{"compound": "LiScSn2O6", "space_group": "R3", "method": "N12", "cell volume per atom [Å3/atom]": 11.3}
{"compound": "rhombohedral Bi2Te3", "space_group": "R-3m", "method": "SevenNet-l3i5+D3(BJ) (machine-learned potential)", "cell volume per atom [Å3/atom]": 33.5, "experiment": "volume 33.87 Å³/atom (diffraction)"}
{"compound": "Ti4ZnC2S", "space_group": "P-6m2", "method": "r²SCAN+SOC", "cell volume per atom [Å3/atom]": 13.1}
{"compound": "Ta5Pt", "space_group": "Cmmm", "method": "PET-OMat-S (machine-learned potential)", "cell volume per atom [Å3/atom]": 17.7}
{"compound": "Ba10CaLa", "space_group": "I4/mmm", "system": "+2% (100) biaxial strain", "method": "r2SCAN", "cell volume per atom [Å3/atom]": 61.7}
{"compound": "Mg2Y2Au2AgZn", "space_group": "P-4m2", "method": "HSE06", "cell volume per atom [Å3/atom]": 20.6}
{"compound": "VBiO5", "space_group": "C2/c", "method": "PBEsol", "cell volume per atom [Å3/atom]": 15.9}
{"compound": "Au", "system": "+3% (111) biaxial strain", "method": "r²SCAN+rVV10", "cell volume per atom [Å3/atom]": 17.7, "experiment": "unstrained Au (Fm-3m): volume 16.96 Å³/atom (diffraction)"}